Calculated properties

- MgZn2Se3 in P3m1: MACE-MPA-0+D3(BJ) (machine-learned potential) V/N 24.0 A^3/atom
- wurtzite zinc oxide in P6_3mc, +1.5% [11-20] uniaxial strain: PET-OMat-S+D3(BJ) (machine-learned potential) energy difference ΔE with respect to the unstrained lattice 0.982 meV atom⁻¹, longitudinal stress in uniaxial tension (+) or compression (−) 1.668 GPa
- Ge3Si3N8 in Cc, under biaxial strain of +1% in the (100) plane: r²SCAN+D3(BJ)-ATM (remark: doubtful) directionally averaged hole effective mass (harmonic mean) 1.553 m_0
- NbTiSi2 in Cmmm: BLYP E_f -0.21 eV atom⁻¹
- YIn4N5 in I4/m, +0.75% biaxial strain in the (001) plane: mBJ directionally averaged hole effective mass (harmonic mean) 0.643 m_0
- HfZr2S6 in Immm: GGA-PBEsol V/N 19.6 A^3/atom
- Fe5Ni in Cmmm: GGA-PBE E_f 0.01 eV atom⁻¹
- c-zirconia: optB88-vdW V/N 11.2 A^3/atom; vs experiment: volume = 11.34 Å³/atom (diffraction)
- W2MoSi6 in C222, under biaxial strain of +1% in the (001) plane: GGA-PBEsol (remark: without LO-TO splitting) highest Γ-point phonon frequency 422 cm^-1
- cubic BaZrO3 in Pm-3m, -1.5% biaxial strain in the (001) plane: AM05 me* 0.46 m_0
- TaNbMo2 in P2/m, +2.4% [100] uniaxial strain: PET-MAD-S 1.6 (machine-learned potential) V/N 16.9 A^3/atom
- MgSnO2 in P4/nmm: rev-vdW-DF2 cell length a 3.941 Å, unit cell dimension c 8.968 Å, D_calc 4.173 g/cm^3, avg. NN distance rNN 2.125 Å